WC gives YRu (Pm-3m, no. 221) a volume per atom of 19.0 Å³ per atom.

HSE06 gives CaPb2Hf3O9 (Cmmm, no. 65) a volume per atom of 13.8 Å³ per atom.

Experimentally, unstrained PbO2 (P42/mnm) has a volume of 13.87 Å³/atom (diffraction). r2SCAN predicts that PbO2 (Pnma, no. 62) (biaxially strained by -0.75% in the (010) plane) has a volume per atom of 13.3 Å³ per atom.

PBEsol gives SnHg4SeTe4 (I4/mmm, no. 139) a volume per atom of 26.9 Å³ per atom.

PBEsol gives HfTaW2C4 (C2/m, no. 12) (biaxially strained by -0.8% in the (001) plane) a volume per atom of 10.7 Å³ per atom.

r2SCAN+SOC predicts that MgCdSe2 (P-3m1, no. 164) has a volume per atom of 21.9 Å³ per atom.

r2SCAN predicts that V6Cr2Mo3In (Immm, no. 71) (pressurized to 3 GPa) has a volume per atom of 13.8 Å³ per atom.

As measured, GeSe (Pnma) has a volume of 22.91 Å³/atom (diffraction). LDA gives rock-salt GeSe a volume per atom of 20.9 Å³ per atom.

When unstrained PdCu3 (Pm-3m) is measured, the volume is 12.56 Å³/atom (diffraction). r2SCAN predicts that L12 PdCu3 (Pm-3m) (-0.75% uniaxial strain along [110]) has a volume per atom of 12.4 Å³ per atom.

Experimentally, C4H6N2S2Sn (Pmmn) at ambient pressure has a volume of 13.92 Å³/atom (174 K, diffraction). rVV10 gives C4H6N2S2Sn (Pmmn, no. 59) (pressurized to 4 GPa) a volume per atom of 11.6 Å³ per atom.

r2SCAN predicts that HfWO4 (P4/nmm) has a volume per atom of 10.3 Å³ per atom.

As measured, SO3 (Pna21) has a volume of 14.49 Å³/atom (diffraction). MACE-MPA-0+D3(BJ) (machine-learned potential) predicts that SO3 (Ama2) has a volume per atom of 13.6 Å³ per atom.

PET-MAD-S 1.6 (machine-learned potential) gives ZrNbO4 (R-3m) (+1% uniaxial strain along [0001]) a volume per atom of 10.6 Å³ per atom.

Experimentally, SF6 (C2/m) at ambient pressure has a volume of 12.64 Å³/atom (diffraction). HSE06+D3 gives body-centered cubic SF6 (pressurized to 2 GPa) (remark: doubtful: two programs disagree under rev-vdW-DF2) a volume per atom of 12.3 Å³ per atom.

r2SCAN gives WGa2OF5 (I4mm, no. 107) a volume per atom of 16.8 Å³ per atom.

r2SCAN predicts that BaMgCu2P2 (P-3m1, no. 164) (biaxially strained by +3% in the (10-10) plane) has a volume per atom of 19.4 Å³ per atom.

Measurements on unstrained ScVO4 (I41/amd) find a volume of 11.79 Å³/atom (296 K, diffraction). HSE06 gives zircon ScVO4 (-3.6% uniaxial strain parallel to [001]) a volume per atom of 11.6 Å³ per atom.

EAM (force field) gives Ni2CuTi5 (Imm2, no. 44) a volume per atom of 15.3 Å³ per atom.

HSE06 gives Mg2ZnBN3 (P63/mmc, no. 194) (biaxially strained by -2.25% in the (0001) plane) a volume per atom of 11.7 Å³ per atom.

rev-vdW-DF2 predicts that NbPt4S6Se4 (P3m1) (+2.4% uniaxial strain along [11-20]) has a volume per atom of 19.7 Å³ per atom.

HSE06 gives K2CdSiSe4 (I-42m, no. 121) a volume per atom of 32.4 Å³ per atom.

r2SCAN predicts that Sr3N2 (C2/m, no. 12) has a volume per atom of 21.4 Å³ per atom.

PBEsol predicts that Ni2Cu7 (P-31m, no. 162) has a volume per atom of 11.0 Å³ per atom.

r2SCAN+D3(BJ) predicts that C4Br2F6Te (C2/c) (at 4.5 GPa) has a volume per atom of 14.6 Å³ per atom.